orthorhombic GaAl$_4$As$_5$ in Imm2, no. 44 | PBEsol | hole effective mass m$_h$* harmonically averaged over directions: 0.202 m0
orthorhombic In$_3$N$_2$As (100) in Imm2, no. 44, 3.7 Å thin film | LDA (remark: doubtful: it includes the strain energy of another functional's geometry) | γ$_{surf}$: 0.8 J/m²
anatase-type stannic oxide (001) in I4$_1$/amd, no. 141, 5.2 Å thin film | PBEsol (remark: doubtful: the k-mesh, or the interpolation on it, may be too coarse) | electron work function: 6.0 eV; vs lab value: SnO2 (P42/mnm): work function = 4.9 eV
orthorhombic YScInN$_3$ in Imm2, no. 44, N-site C (next to 1 In, 4 Sc and 1 Y), 16.7% C doping, -1% biaxial strain in the (100) plane | PBEsol (remark: doubtful) | total magnetic moment per cell: 0.411 μ_B | maximum spin magnetic moment on a single atom: 0.060 μ_B
monoclinic Mg$_3$ZnGe$_4$O$_{12}$ in C2, no. 5 | rigid-ion Morse (force field) | bulk modulus K: 61 GPa
monoclinic HfSnSe$_4$ in C2/m, no. 12, 2D form, number of layers: 2 | LDA | density of states within about 0.2 eV of the Fermi energy: 0.239 states/eV per atom
Mo$_4$Te$_5$Se$_3$, 2D form | PBE (remark: doubtful) | CBM depth below vacuum: 3.9 eV
zinc-blende TlBi (110), 9.9 Å thin film | PBE | computed E$_g$: 0.0 eV
orthorhombic iron ditelluride | LDA (remark: doubtful) | density of states within about 0.2 eV of the Fermi energy: 0.128 states/eV per atom
CsSnIBr$_2$ perovskite in P4/mmm, no. 123 | PBEsol | formation energy from the elements: -1.3 eV per atom
SnGeSe4, In substituting for Ge in a sheet, 25% In | HSEsol (remark: doubtful: the k-mesh, or the interpolation on it, may be too coarse) | computed largest gap near E$_F$: 0.598 eV | computed occupied-unoccupied gap: 0.183 eV | total magnetic moment per cell: 1 μ_B | maximum spin magnetic moment on a single atom: 0.070 μ_B
InGaAl6 in Immm | PBEsol | density of states within about 0.4 eV of the Fermi energy: 0.405 states/eV per atom | GaAl$_3$–InAl$_3$ mixing energy (Cmmm endmembers as reference): 8.286 meV/atom
orthorhombic Ta$_2$NbWAl$_{12}$ in Pmmm, no. 47, Al-site Cd (site 1 of 6), substituted fraction x = 1/24 | LDA (remark: doubtful: it includes the strain energy of another functional's geometry) | energy of substitution: 0.7 eV
L1₁-ordered PtCu (11$\bar{2}$0), 8.2 Å thin film | MACE-MPA-0 (machine-learned potential) | γ$_{surf}$: 1.9 J/m²
Ni4InSb in P-6m2 | PET-OMat-S (machine-learned potential) | formation energy from the elements: -0.1 eV per atom
bcc tantalum metal (001), 16.6 Å thin film | PBEsol | electron work function: 3.9 eV; vs lab value: work function = 4.15 eV (single crystal, (001) face)
cubic strontium zirconium oxide in Pm$\bar{3}$m, no. 221 | r²SCAN | average volume per atom: 14 A^3/atom; vs lab value: SrZrO3 (Pnma): volume = 13.79 Å³/atom (diffraction)
rhombohedral Hg$_2$SeTe in R3m, no. 160, Hg-site Cu (next to 3 Se and 1 Te), substituted fraction x = 1/14 | r²SCAN | a: 4.456 Å | length of lattice vector c: 22.05 Å | average nearest-neighbor distance at the 4-coordinate dopant site: 2.482 Å | relative change in volume per atom: -3.093 %
La4Ti3O12 in R-3, Zr substituting for La (6-fold site), 1 in 8 | HSE06+D3(BJ) (remark: doubtful: the step to a band edge, which was taken from another method's bands, may not hold here) | computed occupied-unoccupied gap: 0.000 eV
trigonal Cs$_2$PtC$_2$ (11$\bar{2}$0) in P$\bar{3}$m1, no. 164, 5.8 Å thin film | PBE | CBM depth below vacuum: 0.7 eV
monoclinic ZrMo$_2$S$_6$ in Cm, no. 8 | PBE (remark: doubtful: it includes the strain energy of another functional's geometry) | formation energy from the elements: -0.9 eV per atom
Si$_3$N$_4$ (silicon nitride), film with its surfaces parallel to the (0001) planes, approx. thickness 7 Å, Sb instead of the outermost N | HSE06@PBE | CBM depth below vacuum: 3.4 eV
tetragonal Co$_2$GaAl in P4/mmm, no. 123 | MACE-MPA-0 (machine-learned potential) | average volume per atom: 12 A^3/atom
tetragonal Fe$_5$Co$_4$Ni (110) in P4/mmm, no. 123, 5.9 Å thin film | WC (remark: doubtful: it includes the strain energy of another functional's geometry) | γ$_{surf}$: 2.8 J/m²